Computed values

revTPSS gives hexagonal intermetallic Ni3Al2Bi (space group P-6m2) (remark: doubtful: it includes the strain energy of another functional's geometry) a formation energy per atom of -0.22 eV atom⁻¹. evGW0@r²SCAN predicts that orthorhombic AsB5N3P (space group Imm2) has a calculated band gap of 1.38 eV. N12 predicts that rhombohedral zinc oxide (space group R3m) has a lowest zone-centre optic mode frequency (negative when imaginary) of 21.14 cm-1. GGA-PBEsol gives MnVF6 (space group R-3) (remark: without LO-TO splitting) a highest phonon wavenumber at q = 0 (without LO–TO splitting) of 514 cm-1. r²SCAN+D3(BJ) gives Sn5SiAs6 (space group Cm) a lowest zone-centre optic mode frequency (negative when imaginary) of 45.66 cm-1. r²SCAN gives orthorhombic Cd3Se2Te (space group Imm2) an atomic volume of 30.9 Å^3/atom. rVV10 predicts that AcF2I (space group P-3m1) (remark: without LO-TO splitting) has a highest phonon wavenumber at q = 0 (without LO–TO splitting) of 322 cm-1. GGA-PBEsol predicts that cubic nickel germanate (space group Fd-3m) (external pressure of 12 GPa) (remark: without LO-TO splitting) has a highest phonon wavenumber at q = 0 (without LO–TO splitting) of 732 cm-1. r²SCAN+rVV10 predicts that tetragonal intermetallic Cr2RhAu5 (space group I4/mmm) has an atomic volume of 16.1 Å^3/atom. r²SCAN predicts that triclinic As2SSe3Sr (space group P1) has a density ρ of 4.148 g cm⁻³, a mean nearest-neighbour distance of 2.417 Å, an a-axis length of 5.776 Å, a cell length b of 6.132 Å, a unit-cell edge length c of 6.268 Å and a mean shortest distance from S to any other atom of 2.195 Å. r²SCAN predicts that monoclinic CuGaSeTe (space group Cc) has an atomic volume of 24.5 Å^3/atom. In experiments on CaAu2Si2 (I4/mmm), the volume is 18.70 Å³/atom (diffraction). DFT-LDA gives tetragonal calcium gold silicide (CaAu2Si2) (space group I4/mmm) an atomic volume of 18.2 Å^3/atom. r²SCAN gives Sc2GaAlN4 (space group P2/m) (+2% uniaxial strain along [100]) a strain energy of 4.075 meV atom⁻¹ and an applied uniaxial stress (σ > 0 for tension) of 6.453 GPa. GGA-PBEsol predicts that Ta2Ti2GeSi (space group P4mm) has a compression modulus of 184 GPa. GGA-PBEsol gives monoclinic strontium vanadium oxide (Sr3VO4) (space group P2/c) a magnetic moment per atom of 0.00 Bohr magnetons per atom. As measured, BeO (P63mc) has a band gap of 10.6 eV (wurtzite). HSE12s gives wurtzite beryllium oxide (space group P63mc) a calculated band gap of 9.94 eV. r²SCAN+SOC predicts that tetragonal intermetallic ZrScAg8 (space group P4/m) has a formation energy per atom of -0.12 eV atom⁻¹. HISS predicts that rhombohedral Ga3InP3Sb (space group R3m) has an atomic volume of 23.3 Å^3/atom. AM05 predicts that tetragonal CuGa3P2Se2 (space group P-4m2) has a calculated lowest direct band-gap energy E_dir of 0.491 eV. PBEsol+SOC predicts that rhombohedral antimony (space group R-3m) ((11-20) biaxial strain, ε = +1%) has a strain energy of 1.489 meV atom⁻¹ and an average in-plane normal stress (+ tensile, − compressive) of 0.811 GPa. GGA-PBEsol gives cubic intermetallic Ca2PdRh (space group Fm-3m) (remark: doubtful: two programs disagree under PBEsol) a λ_ep of 0.107. GGA-PBEsol gives orthorhombic AgCuSe6Sr2Y2 (space group Amm2) (remark: without LO-TO splitting) a highest phonon wavenumber at q = 0 (without LO–TO splitting) of 199 cm-1. optB88-vdW predicts that monoclinic calcium manganese carbide (Ca3MnC4) (space group C2/m) has a magnetic moment per atom of 0.25 Bohr magnetons per atom. Experimentally, Mo (Im-3m) has a resistivity of 5 μΩ cm (bcc, 298 K). r²SCAN gives molybdenum an electron-phonon resistivity at 300 K of 5.4 μΩ-cm. N12 gives RhNiAg4 (space group Pmmm) (on the lattice of RhPdAg4) a calculated band gap of 0.00 eV. GGA-PBEsol gives AgZnHgI5 (space group P1) an atomic volume of 39.7 Å^3/atom. r²SCAN gives orthorhombic intermetallic Sc3Zr2TiCo6 (space group Cmmm) (under biaxial strain of +2.4% in the (001) plane, other dimensions fixed) (remark: doubtful; without LO-TO splitting) a highest phonon wavenumber at q = 0 (without LO–TO splitting) of 279 cm-1. HSE predicts that Ga3AlN4 (space group R3m) (+1.6% uniaxial strain along [11-20], other dimensions held) has a mean nearest-neighbour distance of 1.928 Å, a minimum first-shell distance around Ga of 1.944 Å and a d_max from Ga to its first coordination shell of 1.965 Å. HSE gives cubic intermetallic MnPt7 (space group Fm-3m) (remark: not the ground state) an elastic stiffness coefficient c44 of 115.8 GPa, a max. atomic spin moment m_s of 4.419 μB, a Poisson's ratio ν_H in the Hill approximation of 0.335, a longitudinal sound velocity v_l (polycrystalline) of 4.357 km s⁻¹, a polycrystalline transverse sound velocity of 2.171 km s⁻¹ and a Debye temperature derived from elastic moduli of 293.2 K. DFT-LDA gives monoclinic lithium lanthanum lutetium telluride (Li2LaLuTe4) (space group P2/m) a direction-averaged hole mass m_h (harmonic mean) of 0.526 m_0. GGA-PBEsol gives InPd (space group Pm-3m) a frequency of the highest optical mode at Γ in the computed cell of 174.7 cm-1. PET-OMat-S (machine-learned potential) predicts that Er3Sb2Te (space group P-3m1) has a lowest zone-centre optic mode frequency (negative when imaginary) of 61.59 cm-1.